{"compound": "WRhNi2", "space_group": "#139", "method": "r2SCAN", "volume [Å³/atom]": 12.5}
{"compound": "Rb2SrSn2S4", "space_group": "#12", "method": "r2SCAN", "remark": "doubtful", "hole mass (harmonic mean over directions) [m_e]": 0.571}
{"compound": "cadmium metaborate", "space_group": "#66", "method": "r2SCAN", "remark": "doubtful", "hole mass (harmonic mean over directions) [m_e]": 1.747}
{"compound": "Y2CI2", "space_group": "#164", "method": "r2SCAN+D3(BJ)", "lattice constant a [Å]": 3.856, "lattice constant c [Å]": 10.48, "density [g/cm³]": 5.458, "mean distance to the nearest neighbour [Å]": 2.788, "experimental value": "a = 3.922, c = 10.404 Å"}
{"compound": "Ca2Sc3Se6", "space_group": "C2/m", "system": "on the lattice of Ca2Sc3S6", "method": "LDA", "density of states within about 0.4 eV of the Fermi level [states/eV per atom]": 0.271}
{"compound": "BaAgAuSiTe3Se", "space_group": "#1", "method": "PBEsol", "remark": "doubtful: the gap is so narrow that the bands may be crossed or inverted", "computed band gap [eV]": 0.12}
{"compound": "RhNiAgRu3", "space_group": "#38", "method": "BEEF-vdW", "volume [Å³/atom]": 14.4}
{"compound": "C38H40Cl6N6O2S2", "space_group": "P-1", "system": "at 2 GPa", "method": "OFR2", "computed smallest direct gap [eV]": 0.625}
{"compound": "Ta5Bi", "space_group": "#65", "system": "keeping the Zr5Bi lattice", "method": "r2SCAN+D3(BJ)", "density of states within about 0.2 eV of the Fermi level [states/eV per atom]": 1.067}
{"compound": "BaGa2HfO6", "space_group": "P4/mmm", "method": "r2SCAN", "hole mass (harmonic mean over directions) [m_e]": 1.209}
{"compound": "ZrRu2Si3", "space_group": "I4/mmm", "method": "r2SCAN", "density of states within about 0.4 eV of the Fermi level [states/eV per atom]": 0.616}
{"compound": "CsNiO2", "space_group": "#63", "system": "without spin polarization", "method": "MS1", "volume [Å³/atom]": 22.4}
{"compound": "Cd3Sn3S4Se2", "space_group": "C2/m", "method": "MGGAC", "computed smallest direct gap [eV]": 1.010}
{"compound": "SrCu2SiTe4", "space_group": "#23", "method": "TASK", "remark": "doubtful: the gap is so narrow that the bands may be inverted", "electron effective mass [m_e]": 0.29}
{"compound": "Al3GaO4", "space_group": "#5", "system": "under biaxial strain of -1% in the (001) plane", "method": "MS2", "computed smallest direct gap [eV]": 2.985}
{"compound": "V6MnCo", "space_group": "#65", "system": "under biaxial strain of +1.5% in the (010) plane", "method": "PET-OMat-S (machine-learned potential)", "volume [Å³/atom]": 12.7}
{"compound": "C12H12Br2Cl2AuN2", "space_group": "P-1", "system": "-1.2% uniaxial strain along [100]", "method": "r2SCAN+rVV10", "volume [Å³/atom]": 12.1}
{"compound": "Bi3SbSeTe5", "space_group": "Pm", "system": "+1% biaxial strain in the (001) plane", "method": "rev-vdW-DF2", "volume [Å³/atom]": 33.6}
{"compound": "Si2H7N3O2", "space_group": "#2", "method": "rVV10", "formation energy [eV/atom]": -0.21}
{"compound": "La4ZnAg2Ga", "space_group": "#160", "system": "R3m configuration, 75% heteroatomic pairs", "method": "BEEF-vdW", "remark": "doubtful: it includes the strain energy of another functional's geometry", "energy relative to the R-3m order with 100% unlike pairs [meV/atom]": -3.807}
{"compound": "Mo3WO12", "space_group": "Cm", "system": "+3% biaxial strain in the (001) plane, other dimensions held", "method": "r2SCAN+rVV10", "mean distance to the nearest neighbour [Å]": 1.775, "shortest distance from Mo to its first shell of neighbours [Å]": 1.672, "longest distance from Mo to its first shell of neighbours [Å]": 2.261}
{"compound": "manganese(II) nitride", "space_group": "#139", "system": "+2% (001) biaxial strain, out-of-plane dimension fixed", "method": "OFR2", "remark": "not the ground state; doubtful: a control may not isolate what it is meant to, or may not be quite as described", "density of states within about 0.2 eV of the Fermi level [states/eV per atom]": 0.597, "spin polarisation near the Fermi level [%]": -19.04, "largest spin moment on one atom [μB]": 2.919, "experimental value": "unstrained Mn3N2 (I4/mmm): ordered moment = 3.4 μB (for Mn, 11 K, neutron powder diffraction)"}
{"compound": "CrFe4Rh", "space_group": "#216", "system": "under biaxial strain of +0.75% in the (001) plane", "method": "LDA", "remark": "doubtful", "magnetic moment [μB/atom]": 0.84}
{"compound": "3R-LaCuO2", "system": "under biaxial strain of -0.8% in the (10-10) plane", "method": "PET-OMat-S (machine-learned potential)", "volume [Å³/atom]": 18.1, "experimental value": "unstrained LaCuO2 (R-3m): volume = 18.10 Å³/atom (diffraction)"}
{"compound": "Sc3Ti3FeBiSb", "space_group": "#189", "method": "SevenNet-0 (machine-learned potential)", "volume [Å³/atom]": 20.1}
{"compound": "AgSn2Sb", "space_group": "#74", "method": "PET-MAD-S 1.6 (machine-learned potential)", "bulk modulus [GPa]": 57}
{"compound": "Pd2BiTe", "space_group": "P-6m2", "system": "+1.2% uniaxial strain along [1-100]", "method": "HISS", "density of states within about 0.2 eV of the Fermi level [states/eV per atom]": 0.362, "mean Fermi velocity [10⁵ m/s]": 6.923, "energy relative to the unstrained cell [meV/atom]": 0.408, "uniaxial stress, positive in tension [GPa]": 0.605}
{"compound": "D019 trititanium aluminide", "system": "under biaxial strain of +0.5% in the (11-20) plane", "method": "MACE-MPA-0+D3(BJ) (machine-learned potential)", "energy relative to the unstrained cell [meV/atom]": 0.485, "mean in-plane stress, positive in tension [GPa]": 0.984}
{"compound": "V2Pt2Se5Te3", "space_group": "P3m1", "method": "rVV10", "density [g/cm³]": 7.390, "mean distance to the nearest neighbour [Å]": 2.631, "lattice constant a [Å]": 3.789, "lattice constant c [Å]": 22.95, "mean distance from the V site to its 6 nearest neighbours [Å]": 2.672}
{"compound": "LaScOS2", "space_group": "#129", "system": "keeping the LaScOSe2 lattice", "method": "PBEsol", "hole mass (harmonic mean over directions) [m_e]": 0.848, "median energy of the optical transitions [eV]": 4.799}
{"compound": "TaW3S4Se4", "space_group": "#44", "system": "-2.4% (010) biaxial strain, out-of-plane dimension fixed", "method": "HSE06+D3(BJ)", "computed band gap [eV]": 0.00}
{"compound": "Sc2TaMn2", "space_group": "Cmmm", "method": "PBEsol", "density of states within about 0.2 eV of the Fermi level [states/eV per atom]": 0.931, "spin polarisation near the Fermi level [%]": -34.50, "largest spin moment on one atom [μB]": 0.678}